compound & symmetry & system & functional & remark & result & measured \\
\hline
TiSnS$_4$ & - & film with its surfaces parallel to the (110) planes, roughly 8 angstroms thick, using the ordered phase's crystallographic axes & LDA & - & calculated energy band gap 0.53 eV & - \\
ordered Na$_2$Mo$_{0.5}$W$_{0.5}$O$_4$ & No. 216 & - & WC & - & mixing energy relative to Na$_2$MoO$_4$ and Na$_2$WO$_4$ in the Fd$\bar{3}$m structure -0.070 meV/atom & - \\
YAl$_4$ & No. 74 & - & PBEsol & - & density of states within about 0.4 eV of the Fermi energy 0.303 states/eV per atom & - \\
HfTaNbC3 & Imm2 & - & PET-OMat-S (machine-learned potential) & - & bulk modulus K 276 GPa & - \\
ordered AuBr$_{0.5}$Cl$_{0.5}$ & No. 109 & - & PBE & - & harmonic mean of the directional hole effective masses 0.680 m0; mixing energy relative to AuCl and AuBr in the I41/amd structure -0.143 meV/atom & - \\
TiBiRu$_2$O$_6$ & No. 146 & - & PBEsol & doubtful: the cell and its end members may not have kept one structure & mixing energy relative to BiRuO$_3$ and TiRuO$_3$ in the R3c structure 108.2 meV/atom & - \\
ordered Ge$_{0.2}$Si$_{0.8}$C & No. 8 & - & PBE & - & a 10.37 Å; b 3.127 Å; lattice parameter c 7.661 Å & - \\
anatase-type iridium dioxide & - & (110) face, 5.5 Å thick layer & r2SCAN+D3(BJ) & - & surface energy σ 1.89 J/m² & - \\
ordered CsBr$_{0.5}$I$_{0.5}$ & No. 123 & (110) face, 12.4 Å thick layer & r2SCAN & - & surface energy σ 0.15 J/m² & - \\
In$_3$PAsSb & No. 156 & (11$\bar{2}$0) face, 8.9 Å thick layer & HSEsol & - & conduction band minimum below the vacuum level 3.95 eV & - \\
SnGe3 & P63mc & Ga substituting for Ge (next to 3 Ge and 1 Sn), 4.17% Ga & PBEsol & - & density of states within about 0.4 eV of the Fermi energy 0.131 states/eV per atom & - \\
aluminium niobate & No. 65 & (010) face, 12.9 Å thick layer & PBE & - & conduction band minimum below the vacuum level 5.63 eV & - \\
PtPdSi2 & Pmn21 & (100) surface, 5.3 Å film & vdW-DF-cx & - & work function 4.66 eV & - \\
Ta$_3$Nb$_3$As$_2$P$_4$ & No. 8 & - & MACE-MPA-0 (machine-learned potential) & - & transverse sound velocity v$_t$ of the polycrystalline aggregate 3.538 km s⁻¹; Debye temperature from elastic constants 463.2 K & - \\
ZrAl$_2$Ru$_3$ & No. 164 & - & AM05 & - & density of states within about 0.4 eV of the Fermi energy 0.601 states/eV per atom & - \\
In$_4$GaAlN$_6$ & No. 8 & - & MACE-MPA-0 (machine-learned potential) & without LO-TO splitting & top zone-centre optical mode 631 cm⁻¹ & - \\
Ti & Fm-3m & - & BLYP & - & density of states within about 0.4 eV of the Fermi energy 1.732 states/eV per atom & - \\
Cd2SbPS6 & Cm & sheet, 1 layer & HSEsol & - & calculated energy band gap 2.49 eV & - \\
Ga$_2$AlAs$_3$ & No. 156 & neutral arsenic vacancy ($\mathrm{V_{As}}$) (next to 1 Al and 3 Ga), 24-atom supercell & HSEsol & doubtful & net spin magnetic moment per cell 0.000 μB; maximum local spin moment 0.000 μB & - \\
NiCuAl$_5$ & No. 160 & zinc replacing aluminum ($\mathrm{Zn_{Al}}$) (site 3 of 5), 1 out of 20 & PBE & - & density of states within about 0.4 eV of the Fermi energy 0.384 states/eV per atom & - \\
LuTiN$_2$ & No. 123 & - & PBE & - & formation enthalpy -1.68 eV atom⁻¹ & - \\
K3Au3Sb2 & R-3m & neutral Sb vacancy, 32-atom cell & PBE+D3(BJ) & doubtful & net spin magnetic moment per cell 0.246 μB; maximum local spin moment 0.049 μB & - \\
ordered AlP$_{0.75}$As$_{0.25}$ & No. 8 & (010) face, 3.9 Å thick layer & PBE & - & ionization potential (IP) 5.93 eV & - \\
ordered In$_{0.25}$Ga$_{0.25}$Al$_{0.5}$Sb & No. 8 & - & PBE+D3 & - & electron band mass 0.04 m0 & - \\
rocksalt tin(II) selenide & No. 225 & (001) face, 14.9 Å thick layer & HSE06 & - & ionization potential (IP) 4.09 eV & SnSe (orthorhombic (GeS-type, Pnma)): ionisation energy 4.92 eV ((100) face, XPS secondary cut-off) \\
ordered Hf$_{0.5}$Zr$_{0.5}$N & No. 187 & (11$\bar{2}$0) face, 9.5 Å thick layer & PBE & - & surface energy σ 2.44 J/m² & - \\
PtTe2 & P-3m1 & As substituting for Te, 1 in 18 & r2SCAN+D3(BJ) & - & density of states within about 0.4 eV of the Fermi energy 0.308 states/eV per atom & - \\
ordered Al$_{0.75}$Ga$_{0.25}$P & No. 215 & - & PBE+D3(BJ) & - & mixing energy relative to AlP and GaP in the F$\bar{4}$3m structure 1.956 meV/atom & - \\
Fe$_2$Ni$_3$ & No. 166 & - & MACE-MPA-0 (machine-learned potential) & - & formation enthalpy -0.01 eV atom⁻¹ & - \\
Ga4AlP2As3 & R3m & - & PBEsol & - & cell volume per atom 21.7 A^3/atom & - \\
L11 NiCu & No. 166 & (11$\bar{2}$0) face, 7.4 Å thick layer & PBEsol & - & surface energy σ 2.40 J/m² & - \\
Bi$_3$Sb$_3$Se$_2$STe$_6$ & No. 8 & - & PBE+D3(BJ) & - & average distance d$_{avg}$ from Se to the 6 nearest atoms 3.024 Å; average distance d$_{avg}$ from S to the 6 nearest atoms 2.980 Å & - \\